Simulation summary

cubic CsPbF3 (Pm-3m) was studied in PBEsol, where its calculated smallest direct gap equals 2.829 eV.
33R-silicon carbide (No. 160) (-1% uniaxial strain along [1-100]) was studied in PET-MAD-S 1.6+D3(BJ) (machine-learned potential), where its energy relative to the unstrained cell equals 1.351 meV/atom and its uniaxial stress, positive in tension equals -4.291 GPa.
Within PBEsol, silicon-II (+2% biaxial strain in the (001) plane, other dimensions held) is found to have a lowest optical phonon at the zone centre (negative if imaginary) of 120.6 cm⁻¹.
SnSi2C3 (P63mc) was studied in r2SCAN, where its volume equals 12.2 Å³ per atom.
Within r2SCAN+rVV10, Dion–Jacobson layered perovskite CsLaNb₂O₇ is found to have a calculated smallest direct gap of 2.209 eV.
orthorhombic NbIr (No. 51) was studied in PET-OMat-S (machine-learned potential), where its volume equals 16.3 Å³ per atom. In experiments on NbIr (P4/mmm), the volume is 15.65 Å³/atom (diffraction).
trigonal Sn₅Si₃ (No. 156) was studied in GFN1-xTB (tight binding), where its shear modulus (Hill average) equals 17.61 GPa, its Young's modulus (Hill average) equals 47.41 GPa, its elastic constant C11 equals 68.52 GPa, its elastic constant C12 equals 34.94 GPa, its elastic constant C13 equals 41.08 GPa and its elastic constant C33 equals 103.8 GPa.
triclinic HfGeZr₂O₈ (No. 1) (+1.5% uniaxial strain along [100], other dimensions held) was studied in HSE06@PBE, where its calculated band gap equals 5.68 eV.
orthorhombic La₉Y₂Fe₄In₉ (No. 65) was studied in PBE, where its volume equals 26.9 Å³ per atom.
hexagonal indium phosphide (No. 187) was studied in AM05, where its density of states within about 0.2 eV of the Fermi level equals 0.493 states/eV per atom and its mean Fermi velocity equals 8.466 10⁵ m/s.
CaF2-type nickel disilicide was studied in PBEsol, where its volume equals 13.0 Å³ per atom. Experiment gives NiSi2 (Fm-3m) a volume of 13.17 Å³/atom (diffraction).
Al3P2As (I-4m2) was studied in WC, where its bulk modulus equals 82 GPa.
Within HSE06, rhombohedral InScZnO₄ (No. 160) is found to have a calculated smallest direct gap of 3.630 eV.
Within PBEsol, orthorhombic LaPt₂GeSi (No. 25) (+1.5% biaxial strain in the (100) plane) is found to have a volume of 18.8 Å³ per atom.
Within r2SCAN, orthorhombic tridymite (SiO2) (C2221) (+1.6% uniaxial strain along [100]) is found to have a calculated band gap of 6.28 eV. Experimentally, unstrained SiO2 (hexagonal, P3121) has a band gap of 8.9 eV (direct).
Within PBE, Ir5Ni2Pt (Pm) (at 6 GPa) is found to have a calculated band gap of 0.00 eV.